## Nb3Mn3C in I41md
r2SCAN results
D_calc: 7.55 g/cc
signed distance to the hull of all other phases (positive above): -2 meV per atom
cohesive energy E_c: 5.50 eV per atom
density of states at the Fermi level: 0.46 per eV per atom

## CoFeMnSi in F-43m
r2SCAN results
magnetovolume expansion: 3.72 %
unit-cell deformation Σ_M between spin-polarised and non-spin-polarised structures: 0.71 %

## MnCuSeI in P4/nmm
r2SCAN results
largest site-resolved magnetic moment: 4.07 Bohr magnetons
magnetic polarization J: 0.00 T
E(lowest non-FM order) − E(FM): -428.6 meV per magnetic atom

## NdLi8C in I4/mmm
r2SCAN+rVV10 results
remark: 4f moments left out
magnetic moment per atom: 0.00 μB/atom

## InScCa2S4 in Cmmm
HSE06 results
calculated smallest direct band-gap energy E_g,dir: 1.69 eV

## CsRu2P2 in I4/mmm
r2SCAN+rVV10 results
formation energy per atom: -0.73 eV per atom

## Fe3Ti2Si in R-3m
r2SCAN results
magnetic moment per atom: 0.68 μB/atom

## VMn7O12 in C2/c
r2SCAN+U results
D_calc: 4.92 g/cc

## CaSi2CN2 in Cm
r2SCAN results
D_calc: 3.28 g/cc
cohesive energy E_c: 5.77 eV per atom

## Sn2Y in Cmcm
r2SCAN results
magnetic moment per atom: 0.00 μB/atom

## VLi3O4 in P63mc, start: r²SCAN
G0W0@r2SCAN results
minimum direct gap from r²SCAN-based G₀W₀: 7.03 eV
energy difference between the lowest direct and fundamental quasiparticle gaps (G₀W₀, r²SCAN starting point): 0.00 eV
measured: VLi3O4 (Pmn21): optical gap 3.87 eV (single crystal, UV-visible transmission edge)

## ScZrCl6 in Pmma
r2SCAN+rVV10 results
mean atomic volume: 26.2 Å^3/atom

## PdFe2Li3F12 in P21/c
r2SCAN+U results
D_calc: 3.88 g/cc
signed distance to the hull of all other phases (positive above): 11 meV per atom

## Os2SrB2 in I4/mmm
r2SCAN results
magnetic moment per atom: 0.00 μB/atom

## cubic perovskite ZrSrO3
the RPA on formation and cohesion (on PBEsol's orbitals) results
remark: from hcp Zr
random-phase-approximation (RPA) formation energy: -3.48 eV per atom
measured: ZrSrO3 (Pnma): formation enthalpy -1767.3 kJ/mol (298 K)

## Ta2V3Fe in P63/mmc
r2SCAN results
mean atomic volume: 14.4 Å^3/atom

## NiCu2O3 in C2/m
r2SCAN results
D_calc: 6.72 g/cc
cohesive energy E_c: 4.30 eV per atom

## vacancy-ordered double perovskite PtRb2I6
rev-vdW-DF2 results
D_calc: 5.35 g/cc
signed distance to the hull of all other phases (positive above): -45 meV per atom

## VAgLi2S4 in P-42m
G0W0@r2SCAN results
minimum direct gap from r²SCAN-based G₀W₀: 3.15 eV
energy difference between the lowest direct and fundamental quasiparticle gaps (G₀W₀, r²SCAN starting point): 0.16 eV

## Cu3LaSe3 in R-3
r2SCANh results
mean atomic volume: 21.3 Å^3/atom

## RuFe2P in I-4
r2SCAN results
magnetic moment per atom: 1.40 μB/atom

## NaIn5Se5S3 in Cm
r2SCAN+rVV10 results
magnetic moment per atom: 0.00 μB/atom

## Rh2CoMg in Fm-3m
PBE results
mean atomic volume: 14.0 Å^3/atom

## CuIrH8 in I-4
r2SCAN+D4 results
D_calc: 5.95 g/cc